First-principles data

ordered ScIn0.5Ga0.5O3 [R3, rhombohedral], biaxially strained by +0.5% in the (0001) plane
functional: MACE-MPA-0 (machine-learned potential)
strain energy: 0.621 meV atom⁻¹
half-trace of the in-plane stress tensor (compression negative): 1.661 GPa

ordered In0.5Ga0.5P [P3m1, trigonal]
functional: PBEsol
single-crystal elastic constant C33: 159.1 GPa
single-crystal elastic constant C44: 32.52 GPa
polycrystalline Poisson's ratio ν (Hill average): 0.271
calculated Vickers hardness (empirical relation): 5.945 GPa
longitudinal sound velocity vl (polycrystalline): 5.274 km/s
isotropic aggregate VS: 2.954 km/s

Sr2SnRuO6 [I4/m, tetragonal]
functional: vdW-DF
average DOS within approximately ±0.2 eV of the Fermi level: 0.355 states/eV per atom
DOS spin polarization near EF: -98.31 %
maximum site-projected spin moment: 1.375 μB

CSi7 [P3m1, trigonal], external pressure of 1.5 GPa
functional: GFN1-xTB (tight binding)
average volume per atom: 19.0 Å^3/atom

fcc iron [Fm-3m, cubic]
functional: revPBE
remark: not the ground state
calculated band gap: 0.00 eV
experimental value: band gap 0 eV (gamma, metallic, no gap)

CaHf2Pb2 [P4/nmm], on the lattice of CaTi2Pb2
functional: revPBE
average DOS within approximately ±0.2 eV of the Fermi level: 0.835 states/eV per atom

WMo2S6, 2D sheet
functional: LDA
calculated smallest valence-to-conduction band gap at the same k-point: 1.683 eV

ordered WS0.75Se1.25 [Cm, monoclinic], biaxially strained by +0.75% in the (100) plane
functional: PBE+D3(BJ)
cell parameter a: 25.66 Å
b: 3.256 Å
c: 5.637 Å
mass density: 8.863 g/cm³
average nearest-neighbour interatomic distance: 2.466 Å
minimum first-shell coordination distance d_min of Se: 2.533 Å

rutile stannic oxide
functional: LDA
calculated band gap: 0.46 eV
experimental value: band gap 3.6 eV (n-type)

GeSiN2O [Cc, monoclinic], biaxially strained by +1.5% in the (010) plane
functional: PET-OMAD-S (machine-learned potential)
average volume per atom: 13.2 Å^3/atom

SrAg2Si2 [I4/mmm, tetragonal], biaxially strained by +2% in the (001) plane
functional: PET-MAD-S 1.6 (machine-learned potential)
min. optical phonon freq. at Γ (imag. as negative): 80.08 cm⁻¹

ferroelectric orthorhombic hafnia, [100] axis strained by +2%, remaining dimensions unchanged
functional: PET-OMAD-S (machine-learned potential)
strain energy: 4.920 meV atom⁻¹
uniaxial normal stress (compression negative): 6.912 GPa

SnO (stannous oxide) [Pmn2_1, orthorhombic]
functional: r2SCAN+rVV10
remark: doubtful
c: 3.995 Å

NiCdO4 [Amm2, orthorhombic], external pressure of 15 GPa
functional: PBE+D3(BJ)
net magnetization: 0.03 μB/atom

NaLi7O4 [P-43m]
functional: GW (G0W0 from PBE)
calculated band gap: 6.70 eV

ZrSnSe4, 2D sheet, biaxial in-plane strain ε = +0.8%
functional: PBEsol
WF: 5.89 eV

rocksalt mercuric sulfide
functional: HSE06
calculated band gap: 0.00 eV
experimental value: HgS (trigonal): band gap 2.0 eV (approximate value)

Li2AgBi [Fm-3m]
functional: PET-OMAD-S (machine-learned potential)
average volume per atom: 18.0 Å^3/atom
experimental value: Li2AgBi (F-43m): volume 19.10 Å³/atom (diffraction)

ordered PtNiGe0.75Si1.25 [Pm, monoclinic]
functional: PBEsol
average DOS within approximately ±0.4 eV of the Fermi level: 0.289 states/eV per atom

Zn2Sn3O8 [C2/m, monoclinic]
functional: PBEsol
cell parameter a: 9.866 Å
b: 6.143 Å
c: 5.416 Å
mass density: 6.318 g/cm³
average nearest-neighbour interatomic distance: 2.031 Å
angle between the a and c axes of the conventional cell: 100.0 °

ordered In0.125Al0.875N [Pm, monoclinic], at the lattice parameters of GaAl7N8
functional: PBEsol0
calculated smallest valence-to-conduction band gap at the same k-point: 4.718 eV

TiSiO4 (titanium orthosilicate) [Cmmm, orthorhombic]
functional: LDA
min. optical phonon freq. at Γ (imag. as negative): 115.0 cm⁻¹

BaCO3 [Pnma]
functional: PBE
calculated smallest valence-to-conduction band gap at the same k-point: 4.314 eV

C7Si [P3m1]
functional: GFN1-xTB (tight binding)
average volume per atom: 6.8 Å^3/atom

TiV3O6 [R3, rhombohedral]
functional: PET-OMat-S (machine-learned potential)
remark: without LO-TO splitting
ω_max(Γ): 617 cm⁻¹

NbN [Fm-3m]
functional: vdW-DF-C09
average volume per atom: 10.6 Å^3/atom
experimental value: volume 10.47 Å³/atom (diffraction)

ordered Hf0.25Ti0.75Ge0.5Si1.5 [P2, monoclinic], external pressure of 6 GPa
functional: LDA
average DOS within approximately ±0.4 eV of the Fermi level: 0.351 states/eV per atom

Sc2Ti2S7 [C2/m, monoclinic]
functional: vdW-DF2
average volume per atom: 25.3 Å^3/atom

1T-TiSe2 [P-3m1], at 1 GPa
functional: PBE+D3(BJ)
average volume per atom: 20.0 Å^3/atom
experimental value: TiSe2 (P-3m1) at ambient pressure: volume 21.60 Å³/atom (diffraction)

TeSe3 [Cmmm]
functional: LDA
average DOS within approximately ±0.4 eV of the Fermi level: 0.568 states/eV per atom

211 MAX phase Nb2AlC, external pressure of 12 GPa
functional: PBE
cell parameter a: 3.054 Å
c: 13.68 Å
mass density: 6.758 g/cm³
average nearest-neighbour interatomic distance: 2.318 Å
minimum first-shell coordination distance d_min of C: 2.158 Å
longest C–X distance (X = first-shell neighbor): 2.158 Å
experimental value: Nb2AlC (MAX phase, P63/mmc) at ambient pressure: a = 3.1, c = 13.8 Å; Nb2AlC (P63/mmc) at ambient pressure: density 6.44 g/cm³ (ceramic)

corundum-type Ti2O3 [R-3c], +1.5% uniaxial strain along [0001], other dimensions held
functional: PBE
remark: doubtful
average DOS within approximately ±0.2 eV of the Fermi level: 0.467 states/eV per atom